BeZnS2 (Pmn21)
functional: OFR2
average volume per atom: 16.7 Å^3/atom

chalcopyrite copper thiogallate, under uniaxial strain of -3% in the [110] direction
functional: PET-OMat-S (machine-learned potential)
average volume per atom: 18.9 Å^3/atom
lab value: unstrained CuGaS2 (I-42d): volume 18.75 Å³/atom (diffraction)